Calculated properties

PBE gives Sc2Al (P63/mmc) a DOS near E_F (about ±0.2 eV) of 1.247 states/eV per atom. r2SCAN+rVV10 predicts that a nanosheet of monoclinic NbSnS₂Se₂ (Pm) (1 layer) has a DOS near E_F (about ±0.2 eV) of 0.363 states/eV per atom. PBE predicts that the (11-20) facet of hexagonal AgRu (P-6m2) (5.4 Å film) has a DOS near E_F (about ±0.2 eV) of 1.187 states/eV per atom. PBE predicts that the (10-10) facet of hexagonal HfN (P6₃/mmc) (5.5 Å film) (remark: doubtful) has a DOS near E_F (about ±0.2 eV) of 0.323 states/eV per atom. LDA gives the (10-10) facet of trigonal Hf₃CN₂ (P-3m1) (8.3 Å film) a DOS near E_F (about ±0.2 eV) of 0.341 states/eV per atom. PBE predicts that a (111) film of Al3Ag (about 9 Å thick, with In for the outermost Ag) (remark: doubtful) has a DOS near E_F (about ±0.2 eV) of 0.445 states/eV per atom. PBE predicts that the (11-20) surface of HfWVC3 (P3m1) (9.4 Å film) has a DOS near E_F (about ±0.2 eV) of 0.323 states/eV per atom. WC gives the (001) facet of orthorhombic Co₂NiSi₆ (Immm) (16.8 Å film) a DOS near E_F (about ±0.2 eV) of 0.353 states/eV per atom. PBEsol predicts that the (100) facet of Cu2Sb-type MnAlGe (P4/nmm) (7.7 Å film) has a DOS near E_F (about ±0.2 eV) of 0.670 states/eV per atom, an electron spin polarization in an energy window around E_F of -14.38 % and a largest atomic spin magnetic moment of 2.510 Bohr magnetons. PBEsol gives the (11-20) facet of trigonal CoCu₂ (P-3m1) (6.2 Å film) a DOS near E_F (about ±0.2 eV) of 0.873 states/eV per atom, an electron spin polarization in an energy window around E_F of -62.36 % and a largest atomic spin magnetic moment of 1.774 Bohr magnetons. PBEsol predicts that rhombohedral CoPd (R-3m) has a DOS near E_F (about ±0.2 eV) of 1.171 states/eV per atom, an avg. Fermi velocity v_F of 3.385 10⁵ m/s, an electron spin polarization in an energy window around E_F of -75.23 % and a largest atomic spin magnetic moment of 2.019 Bohr magnetons. In the lab, CoPd (alloy, Fm-3m) shows an ordered moment of 2 μB (for Co, neutron diffuse scattering). LDA gives the (100) facet of FeB-type HfSi (3.4 Å film) a DOS near E_F (about ±0.2 eV) of 0.811 states/eV per atom.